Calculated properties

With DFT-PBE, we obtain for Sr<sub>2</sub>CaF<sub>6</sub> (Immm) (under 15 GPa pressure) a theoretical E<sub>gap</sub> of 7.9 eV.

With DFT (LDA), we obtain for PbSrHf<sub>2</sub>O<sub>6</sub> (Fm-3m) a theoretical E<sub>gap</sub> of 3.0 eV.

Calculations on RbSnBr3 (Pm-3m) with DFT-PBE yield a directional harmonic mean hole mass ⟨1/m<sub>h</sub>*⟩⁻¹ of 0.063 m₀.

Calculations on Pd6GeSi2 (P-62m) (+1.5% uniaxial strain along [11-20]) with LAK yield a V/N of 15 Å^3/atom.

With SevenNet-l3i5 (machine-learned potential), we obtain for ScZnInO<sub>4</sub> (R3m) (remark: without LO-TO splitting) an ω<sub>max</sub>(Γ) of 586 cm-1.

Calculations on Sc2AsPO8 (I-4m2) (+1.5% biaxial strain in the (001) plane) with mBJ yield a directional harmonic mean hole mass ⟨1/m<sub>h</sub>*⟩⁻¹ of 4.308 m₀.

With DFT (LDA), we obtain for sphalerite (zinc monosulfide) a bulk modulus B<sub>0</sub> of 86 GPa. In experiments on ZnS (F-43m), the bulk modulus is 77.6 GPa (zincblende).

With rSCAN, we obtain for ordered ZnTe<sub>0.75</sub>S<sub>0.25</sub> (P-43m) ((001)-plane biaxial strain: -0.8%) a directional harmonic mean hole mass ⟨1/m<sub>h</sub>*⟩⁻¹ of 0.253 m₀.

Calculations on pyrochroite MnH2O2 (P-3m1) with DFT (LDA) (remark: not the ground state) yield a magnetic moment per atom of 1.0 μB/atom.

With DFT-PBE, we obtain for β-NaS (P63/mmc) (remark: doubtful) an ε(0) of 8.

With DFT-PBE, we obtain for ordered NiGe<sub>0.25</sub>Si<sub>0.75</sub> (Pm) an a-axis lattice constant of 5.255 Å, a cell length b of 3.369 Å, a c-axis lattice parameter of 5.695 Å, a mass per unit volume of 6.450 g/cc, an average nearest-neighbor distance ⟨d<sub>NN</sub>⟩ of 2.304 Å and a β angle of the conventional unit cell of 90.06 degrees.

Calculations on lead zirconate titanate 50/50 (P4/mmm) (under 12 GPa pressure) with DFT-HSE06 yield a theoretical E<sub>gap</sub> of 2.8 eV.

With PET-OMAD-S (machine-learned potential), we obtain for metallic silver (uniaxial strain ∥ [110]: +3.6%) a V/N of 17 Å^3/atom. In experiments on unstrained Ag (Fm-3m), the volume is 17.06 Å³/atom (diffraction).

With DFT (LDA), we obtain for GaAlNP (P3m1) (+3% uniaxial strain along [0001], other dimensions held) a lowest ω<sub>opt</sub>(Γ) (< 0 if imaginary) of 124.9 cm-1.

Calculations on SnSi<sub>2</sub>Ge<sub>3</sub> (C222) (+2% biaxial (001) strain at constant perpendicular cell length) with DFT-PBEsol (remark: doubtful) yield a strain energy E<sub>s</sub> of 8.866 meV/atom.

With HSE06@PBE, we obtain for θ-aluminum(III) oxide (uniaxial strain ∥ [010]: +1.6%) a theoretical E<sub>g</sub> (direct) of 6.893 eV. Experimentally, unstrained Al2O3 (α (corundum), R-3c) has a band gap of 9.0 eV (approximate value).